tetragonal KN3: calculated and measured properties

C33
- calculated, DFT (r2SCAN): 34.4 GPa
- calculated, DFT (LDA): 44.93 GPa
- calculated, PET-OMat-S (machine-learned potential): 31.74 GPa
- calculated, DFT-PBEsol: 34.26 GPa
- calculated, hybrid DFT (HSE06): 33.35 GPa
- lab: 32.3 GPa (ultrasonic)

C13
- calculated, DFT (LDA): 21.79 GPa
- calculated, PET-OMat-S (machine-learned potential): 7.67 GPa
- calculated, hybrid DFT (HSE06): 9.61 GPa
- calculated, DFT (r2SCAN): 12.9 GPa
- calculated, DFT-PBEsol: 11.55 GPa
- lab: 11.7 GPa (ultrasonic)

Lattice constant a
- calculated, HSEsol: 6.051 Å
- calculated, revPBE+D3: 6.168 Å
- calculated, DFT-PBE: 6.208 Å
- calculated, r2SCAN+D3: 6.066 Å
- calculated, DFT (LDA): 5.91 Å
- calculated, DFT-PBEsol: 6.064 Å
- calculated, B3LYP: 6.211 Å
- calculated, r2SCAN+rVV10: 6.054 Å
- calculated, DFT (r2SCAN): 6.1 Å
- calculated, HSE06+D3: 6.056 Å
- calculated, PBE0: 6.156 Å
- calculated, RPBE: 6.416 Å
- calculated, hybrid DFT (HSE06): 6.156 Å
- calculated, BLYP: 6.278 Å
- lab: 6.113 Å (diffraction)
- lab: 6.09 Å (tetragonal, F5_2)
- lab: 6.106 Å
- lab: 6.073 Å (tetragonal, single crystal, 298 K, single-crystal X-ray diffraction)

Highest zone-center phonon (calculated without LO-TO splitting)
- calculated, SG4: 2180 cm⁻¹
- calculated, DFT-PBEsol: 2099 cm⁻¹
- calculated, r2SCAN+D3(BJ): 2113 cm⁻¹
- calculated, DFT (r2SCAN): 2108 cm⁻¹
- lab: 2030 cm⁻¹ (powder, IR spectroscopy)
- lab: 2002 cm⁻¹ (infrared)

Density
- calculated, r2SCAN+rVV10: 2.13 g/cm³
- calculated, DFT (r2SCAN): 2.06 g/cm³
- calculated, DFT-PBEsol: 2.08 g/cm³
- calculated, hybrid DFT (HSE06): 1.98 g/cm³
- lab: 2.038 g/cm³
- lab: 2.04 g/cm³ (body-centred tetragonal)
- lab: 2.045 g/cm³

C44
- calculated, DFT (r2SCAN): 10.9 GPa
- calculated, hybrid DFT (HSE06): 8.94 GPa
- calculated, DFT (LDA): 14.52 GPa
- calculated, DFT-PBEsol: 9.87 GPa
- calculated, PET-OMat-S (machine-learned potential): 9.11 GPa
- lab: 8.8 GPa (ultrasonic)